DFT results

PBE+D3(BJ) gives rhombohedral Mg2AsI [R3m] (in the Mg2AsBr lattice) a mean nearest-neighbour distance of 2.564 Å and a mean distance between the iodine site and the 3 closest atoms of 2.855 Å.
GGA-PBE predicts that orthorhombic PtTiSi [Pnma] (in the ZrPtSi lattice) has a bulk elastic modulus of 116 GPa.
PET-MAD-S 1.6+D3(BJ) (machine-learned potential) gives tetragonal Ru2Si3 [P-4c2] a volume of 14 A^3/atom. When it is measured, the volume is 13.47 Å³/atom (diffraction).
BLYP gives Sm-type lithium (+2% [0001] uniaxial strain, lateral dimensions fixed) (remark: without LO-TO splitting) a highest phonon wavenumber at q = 0 (without LO–TO splitting) of 262 cm⁻¹.
PET-OMat-S (machine-learned potential) gives monoclinic Co2NiAs2Cl2 [Cm] (remark: without LO-TO splitting) a highest phonon wavenumber at q = 0 (without LO–TO splitting) of 297 cm⁻¹.
MACE-MPA-0+D3(BJ) (machine-learned potential) gives monoclinic Sc2SiGeO7 [Cm] a formation energy of -3.1 eV per atom.
PET-OMat-S (machine-learned potential) gives rhombohedral SnCdPSb [R3m] a G_VRH of 16.81 GPa, a modulus of elasticity (Hill average) of 43.79 GPa, a C11 of 76.29 GPa, a C12 of 29.06 GPa, a C13 of 16.23 GPa and a C33 of 61.34 GPa.
r²SCAN+D3(BJ)-ATM gives monoclinic Ge3Si3N8 [Cc] (remark: doubtful) a harmonic average of the effective mass of holes over crystal directions of 1.504 mₑ.
GGA-PBE predicts that trigonal Al3P2As [P3m1] (remark: without LO-TO splitting) has a highest phonon wavenumber at q = 0 (without LO–TO splitting) of 426 cm⁻¹.
HSE gives a 2D slab of titanium diselenide (TiSe2) (in the SnSe2 lattice) a conduction band minimum below the vacuum level of 5.1 eV.
DFT-LDA gives hexagonal Nb2Ba4O9 [P63/m] ((0001) in-plane biaxial strain of +2.4%, no out-of-plane cell relaxation) a theoretical direct band gap of 3.520 eV.
RPBE predicts that tetragonal HgCdTe2 [P-4m2] has a G_VRH of 10.41 GPa, a modulus of elasticity (Hill average) of 27.72 GPa, a C11 of 49.15 GPa, a C12 of 13.31 GPa, a C13 of 22.07 GPa and a C33 of 34.70 GPa.
GGA-PBEsol predicts that tetragonal InPS4 [I-4] (biaxial ε_∥ = -1.5%, (100) plane) has a lowest optical-branch frequency at the BZ center (negative for an imaginary mode) of 79.66 cm⁻¹, an average ε_∞ of 6.148 and a static refractive index n(0) averaged over directions of 2.480. Experiment gives unstrained InPS4 (I-4) a refractive index of 2.3963 (at 546 nm, in the basal plane).
GGA-PBE predicts that Na2LiS3 [Amm2] has a m_e* of 0.34 mₑ.
GGA-PBE gives NiCoPtAl3 [P4mm] a formation energy of -0.7 eV per atom.
DFT-LDA predicts that tetragonal SnCdTl2Te4 [I-42m] (+1.5% [110] uniaxial strain, lateral dimensions fixed) has a harmonic average of the effective mass of holes over crystal directions of 0.471 mₑ.
SCAN predicts that PtCoO2 [R-3m] has a theoretical band-gap energy of 0.0 eV. When it is measured, the band gap is 0 eV (delafossite 3R, metallic, no gap).
GGA-PBE predicts that pyrite-type ruthenium dioxide (remark: doubtful: it includes the strain energy of another functional's geometry) has a relative energy (rutile phase = 0) of 75.08 meV atom⁻¹.
GGA-PBE gives tetragonal Ti2PbBaO6 [P4/mmm] (biaxial ε_∥ = -1.5%, (001) plane) (remark: doubtful: it includes the strain energy of another functional's geometry) a ΔE vs. the undeformed cell of 17.16 meV atom⁻¹.
GGA-PBE predicts that In6P5As [P3m1] (remark: doubtful: the gap is so narrow that the bands may be inverted) has a m_e* of 0.03 mₑ.
DFT-LDA gives rhombohedral Si5Ge3Sn2 [R3m] (at a pressure of 1 GPa) a theoretical band-gap energy of 0.0 eV.
mBJ gives cubic Bi4Y2Mg3 [P-43m] a theoretical band-gap energy of 1.3 eV.
PBE+D3 predicts that 2H-tin disulfide has a volume of 23 A^3/atom.
GGA-PBE gives hexagonal Zn2LaB [P6222] (in the LaPt2B lattice) a N(E) within ~0.4 eV of E_F of 0.615 states/eV per atom.
DFT-LDA predicts that CsAlSiO4 [C2] has a volume of 15 A^3/atom. Experiment gives CsAlSiO4 (Pna21) a volume of 16.22 Å³/atom (diffraction).
GGA-PBEsol predicts that VOTe [Pmn21] (on the lattice of VOSe) has a mean nearest-neighbour distance of 2.132 Å and a mean distance between the tellurium site and the 2 closest atoms of 2.659 Å.
GGA-PBE predicts that tetragonal BiZnInS4 [I-4] (at a pressure of 0.5 GPa) has a volume of 27 A^3/atom.
GGA-PBEsol predicts that Fe3Ga3N4Cl4 [Imm2] has a volume of 14 A^3/atom.
GGA-PBE gives PtPd2Ni3Si3 [Amm2] (+0.8% biaxial strain in the (010) plane) a length of lattice vector a of 3.536 Å, a cell parameter along the b axis of 10.53 Å, a c lattice constant of 6.238 Å, a ρ_calc of 9.557 g/cc, a mean nearest-neighbour distance of 2.371 Å and a minimum first-shell distance around Si of 2.323 Å.
PET-OMat-S (machine-learned potential) gives tetragonal HgSnS2 [P-4m2] a lowest optical-branch frequency at the BZ center (negative for an imaginary mode) of 16.39 cm⁻¹.
GGA-PBE gives monoclinic InCu2Co [P2/m] (in the CoCu2Al lattice) a mean nearest-neighbour distance of 2.481 Å and a mean distance between the indium site and the 14 closest atoms of 2.677 Å.
DFT-LDA predicts that orthorhombic bismuth selenoiodide (BiSeI) [Pnma] (in the BiSI lattice) has a m_e* of 0.24 mₑ.